- hexagonal As2 Ba1 In2 (P63/mmc): r2SCAN+rVV10 average volume per atom 29.8 Å3/atom
- rhombohedral Ba1 F2 Sr1 (R-3m): r2SCAN meta-GGA average volume per atom 28.4 Å3/atom
- rhombohedral Br1 Ca1 Te1 Tl1 (R3m): r2SCAN+rVV10 average volume per atom 34.3 Å3/atom
- monoclinic B1 Ni1 Rh1 (C2/m): r2SCAN meta-GGA average volume per atom 9.9 Å3/atom
- tetragonal manganese disilicide (I4/mmm): r2SCAN meta-GGA average volume per atom 11.6 Å3/atom
- orthorhombic K1 O6 Sb1 U1 (Ima2): r2SCAN meta-GGA average volume per atom 17.4 Å3/atom
- monoclinic C6H5HgN5S2 (C2/c): r2SCAN+rVV10 average volume per atom 13.4 Å3/atom; vs experiment: volume = 14.20 Å³/atom (298 K, diffraction)
- trigonal Ba1 Mn1 Mo1 O6 (P312): r2SCAN+U average volume per atom 14.4 Å3/atom
- trigonal C4H12Cl9NW3 (P-3m1): r2SCAN+rVV10 average volume per atom 14.3 Å3/atom
- monoclinic C26H19N3O6 (C2): r2SCAN+rVV10 average volume per atom 9.9 Å3/atom
- orthorhombic Ca2 I1 O6 Rb1 (Pnnm): r2SCAN meta-GGA average volume per atom 15.0 Å3/atom
- trigonal Al2 Ba1 Ca1 Ga2 (P-3m1): r2SCAN meta-GGA average volume per atom 26.6 Å3/atom
- trigonal Ag1 Cu1 Pt1 (P3m1): r2SCAN meta-GGA average volume per atom 14.7 Å3/atom
- rhombohedral Ca1 Mg1 Se2 (R-3m): r2SCAN meta-GGA average volume per atom 23.2 Å3/atom
- monoclinic Ag1 Cr1 Hf1 S4 (P2): r2SCAN meta-GGA average volume per atom 20.5 Å3/atom
- cubic Au1 Ca1 P1 Sr1 (F-43m): r2SCAN meta-GGA average volume per atom 24.6 Å3/atom